ReTeS (F-43m), temperature: 600, bands: hse06, carriers: holes, doping: 19
functional: phonons at Γ and the response to a field (r2SCAN+rVV10)
AMSET input static dielectric constant ε0: 16.1
effective polar-optical-phonon (POP) energy: 23 meV

orthorhombic zirconium(IV) nitride
functional: HSE06
computed electronic band gap: 2.01 eV
measured: band gap 1.8 eV (optical absorption)

GaVO4 (gallium vanadate) (C2/m, #12)
functional: r2SCAN+U
ε(0): 11.6

Ti2V5C4N3 (R-3m), (01-15) surface
functional: r2SCAN
specific surface energy: 2.43 J m⁻²